At the r2SCAN level, As$_2$SeTe$_2$ (space group No. 166) (in the Sc$_2$SeTe$_2$ lattice) shows a computed band gap of 0.54 eV. In experiments on unstrained As2SeTe2 (amorphous), the optical gap is 1.2 eV (absorption gap extrapolated to 0 K). According to vdW-DF-cx, Au$_2$Lu (space group No. 191) (+3.6% axial strain in the [0001] direction) has a computed band gap of 0.00 eV. According to mBJ, ilmenite NbLiO$_3$ has a computed band gap of 4.84 eV. Experiment gives NbLiO3 (R3c) a band gap of 3.97 eV (optical absorption edge). At the HSE06+D3(BJ) level, SbAs (space group No. 44) shows a computed band gap of 0.00 eV. When SbAs (R3m) is measured, the band gap is 0 eV (metallic, no gap). According to HSE06, ZnCu$_2$GeSe$_4$ (space group No. 31) (-1.6% (100) biaxial strain) has a computed band gap of 1.03 eV. In the lab, unstrained ZnCu2GeSe4 (phase not stated) shows a band gap of 1.57 eV (300 K, direct, average or recommended value). According to HSE06, Cu$_2$SiTe$_4$ (space group No. 121) has a computed band gap of 0.00 eV. At the HSE06@PBE level, CsCNS (space group Pbcm) shows a computed band gap of 5.18 eV. According to GAM, RuTaSi (space group No. 62) (in the TaCoSi lattice) has a computed band gap of 0.00 eV. Measurements on unstrained RuTaSi (oI36, Ima2) find a band gap of 0 eV (a metal, no gap). According to r2SCAN, GaNi$_2$Fe (space group No. 123) (at a pressure of 5 GPa) has a computed band gap of 0.00 eV. According to MGGAC, MgSr$_3$Ba$_4$Si$_4$ (space group No. 6) has a computed band gap of 0.55 eV. At the WC level, AlCo$_2$Si (space group No. 225) (opposite spins on successive (001) layers) shows a computed band gap of 0.00 eV. At the HSE06+D3(BJ) level, AgSe$_2$O$_5$ (space group No. 15) (-3% (001) biaxial strain) shows a computed band gap of 0.00 eV. At the HSE06 level, In$_2$AgNi$_2$Co$_3$ (space group No. 160) shows a computed band gap of 0.00 eV. According to HSE12s, GaSb2Se (space group C2/m) has a computed band gap of 0.62 eV. At the PBEsol level, Hf$_2$InYO$_7$ (space group No. 74) (in the YInIr$_2$O$_7$ lattice) shows a computed band gap of 1.33 eV. At the rev-vdW-DF2 level, CaS$_2$C$_2$O$_6$Cl$_6$ (space group No. 148) shows a computed band gap of 4.69 eV. According to HSE06, CdCu$_2$GeSe$_2$Te$_2$ (space group No. 42) (-2.4% axial strain in the [100] direction) (remark: doubtful) has a computed band gap of 0.58 eV. At the HSE12s level, Mg6STeSe4 (space group C2/m, monoclinic) shows a computed band gap of 2.22 eV. At the HSE06 level, MoV$_2$O$_8$ (space group No. 35) (+2% (010) biaxial strain) shows a computed band gap of 2.15 eV. According to r²SCAN+D4, SeS (space group No. 1) (at a pressure of 3 GPa) has a computed band gap of 1.43 eV. At the HSE06 level, LaFe2Zn2C (space group P4/mmm) (on the lattice of LaRu2Zn2C) shows a computed band gap of 0.00 eV. At the HSE06+D3(BJ) level, VBr$_3$ (space group No. 12) shows a computed band gap of 2.17 eV. At the r2SCAN level, Zn$_3$Sn$_2$Se$_3$Te$_2$ (space group No. 166) shows a computed band gap of 0.00 eV. According to PBEsol+DMFT, Co3Ni4 (space group I4/mmm) (+2.4% uniaxial strain along [001]) has a computed band gap of 0.00 eV.